Computed values

| Compound | Space group | Case | lab value | Functional | Remark | Result |
|---|---|---|---|---|---|---|
| stillwellite-type BaBAsO5 | - | - | - | r²SCAN, of the electrons alone, at long wavelengths | - | Δn 0.030; optical index n 1.716 |
| MgCrSi4O10 | P4/ncc | - | - | r²SCAN+U with the gap of HSE06, with independent particles | - | film k at 193 nm 0.09; film refractive index at 193 nm 1.79 |
| Ce4Fe3B6 | R-3m | - | - | r2SCAN meta-GGA | - | formation energy per atom -0.4 eV per atom |
| Nb8Fe | I4/mmm | - | - | r2SCAN meta-GGA | - | ρ 8.53 g/cm3; signed distance to the hull of all other phases (positive above) 32 meV/atom; cohesion energy 6.21 eV per atom; density of states at the Fermi level 1.01 per eV per atom |
| Nb2C | P-3m1 | - | - | r²SCAN+D4, with independent particles | - | film k at 193 nm 2.34; film refractive index at 193 nm 1.66 |
| Fe2Co3Al | P-3m1 | - | - | r2SCAN meta-GGA | - | hyperbolic window width ΔE 0.00 eV; chroma √(a*² + b*²) 2; CIE 1976 lightness (L*) 80; a* 1; b* 2; minimum plasma energy over polarizations 4.91 eV |
| WC-type HfN | - | - | HfN (Fm-3m): volume 11.53 Å³/atom (diffraction) | r2SCAN meta-GGA | - | volume 12 Å³/atom |
| GeSiSe3 | P2_1/c | - | - | r²SCAN+D4 | - | magnetic moment per atom 0.0 μ_B/atom |
| scheelite-type NaTcO4 | I41/a | - | - | HSE06, with r²SCAN's spin-orbit correction | - | calculated photodiode band gap 4.20 eV |
| PbMgF4 | Cmc2_1 | - | - | PBE0 | - | calculated band gap 7.0 eV |
| Cr2GaC MAX phase | P6_3/mmc | spin-paired calculation | Cr2GaC (P63/mmc): density 6.81 g/cm³ (theoretical density from lattice parameters) | r2SCAN meta-GGA | - | ρ 7.08 g/cm3; cohesion energy 4.37 eV per atom; density of states at the Fermi level 0.693 per eV per atom |
| Ti5Al2CN2 | R3m | temperature: 300 | - | Boltzmann equation in r²SCAN | without scattering by electrons; metallic, and in good metals electrons carry most of the heat; the lattice part leaves out scattering by electrons, so may be too high | mean phonon thermal conductivity at 300 K calculated with the r2SCAN functional 30.81 W/m·K; lattice thermal conductivity along the least conductive direction at 300 K (BTE, r2SCAN) 15.05 W/m·K; anisotropy factor κ_lat(max)/κ_lat(min) at T = 300 K from the BTE with the r2SCAN meta-GGA 2.57 |
| Cu2GeTe2Se | Cmc21 | - | - | Boltzmann equation in r²SCAN | - | off-diagonal share of the lattice thermal conductivity at 300 K from r2SCAN Boltzmann transport 2.32 %; r2SCAN average phonon linewidth-to-frequency ratio at 300 K 1.6 % |
| PrAg2Si2 | I4/mmm | (110) surface | - | r2SCAN meta-GGA | - | specific surface energy 1.3 J m-2 |
| Cu2BeSnTe4 | I-4 | - | - | r2SCAN meta-GGA | - | a-axis lattice thermal conductivity at 300 K (r2SCAN, phonon BTE) 8.71 W/m·K; κL along b at 300 K (r2SCAN, phonon BTE) 8.71 W/m·K; c-axis κ_lat at 300 K from first-principles Boltzmann transport (r²SCAN) 7.74 W/m·K; MFP below which phonons contribute 50% of κ_lat at 300 K (r²SCAN, BTE) 108.4 nm; average LTC at 300 K excluding isotope scattering, from r2SCAN Boltzmann transport calculations 8.59 W/m·K; four-phonon scattering fraction for heat-carrying modes at 300 K from the Boltzmann transport equation with r2SCAN 13.4 % |
| MnHfI6 | P-31c | temperature: 300 | - | Boltzmann equation in r²SCAN+rVV10 | without scattering by spins | direction-averaged lattice thermal conductivity κL at 300 K from dispersion-corrected r2SCAN 0.754 W/m·K; lattice thermal conductivity along the least conductive direction at 300 K (BTE, r2SCAN) 0.41 W/m·K; anisotropy factor κ_lat(max)/κ_lat(min) at T = 300 K from the BTE with the r2SCAN meta-GGA 2.29 |
| HoPtGe | Pnma | - | - | phonons alone in r²SCAN, at 300 K | - | electron mean free path λ at 300 K (r2SCAN) 6.2 nm |
| Y5Au2Si2 | Cmce | (001) surface | - | r2SCAN meta-GGA | - | E_vac − EF 3.0 eV |
| Sr3Ga2O6 | Cmce | - | - | r²SCAN, of the electrons alone, at long wavelengths | - | Δn 0.044; optical index n 1.842 |
| Cd3ZnS4 | P-43m | - | - | r²SCAN+rVV10 | - | a-axis lattice thermal conductivity at 300 K (r2SCAN, phonon BTE) 9.38 W/m·K; κL along b at 300 K (r2SCAN, phonon BTE) 9.38 W/m·K; c-axis κ_lat at 300 K from first-principles Boltzmann transport (r²SCAN) 9.38 W/m·K; MFP below which phonons contribute 50% of κ_lat at 300 K (r²SCAN, BTE) 110.8 nm; average LTC at 300 K excluding isotope scattering, from r2SCAN Boltzmann transport calculations 9.81 W/m·K; four-phonon scattering fraction for heat-carrying modes at 300 K from the Boltzmann transport equation with r2SCAN 29.6 % |
| Ba8SrB6N12 | Pm-3m | - | - | r2SCAN meta-GGA | - | modulus of rigidity (G) 29 GPa; modulus of elasticity 76 GPa |
| CuCd2InS4 | I-42m | - | - | HSE06 hybrid DFT | - | BTE-calculated a-axis lattice thermal conductivity κL at T = 300 K at the HSE06 level 7.68 W/m·K; lattice thermal conductivity along the b axis at 300 K from the Boltzmann transport equation with HSE06 7.68 W/m·K; κL,c (300 K, BTE, HSE06) 8.41 W/m·K; κ-weighted median phonon MFP (HSE06, BTE, 300 K) 198.0 nm; isotropic average of κl at 300 K in the absence of isotopic disorder (HSE06 Boltzmann transport calculation) 8.00 W/m·K; HSE06-BTE ratio of four-phonon to total scattering for heat-conducting modes at T = 300 K 21.1 % |
| Sr2RuNbO6 | I4/m | - | - | r2SCAN meta-GGA | - | photon-energy span of the optically clear window above the lowest-lying plasmon mode 0.97 eV; hyperbolic window width ΔE 0.00 eV; chroma √(a*² + b*²) 12; CIE 1976 lightness (L*) 58; a* 12; b* 4 |
| Tl4As2S5 | Cm | - | - | r²SCAN+rVV10 | - | formation energy per atom -0.3 eV per atom |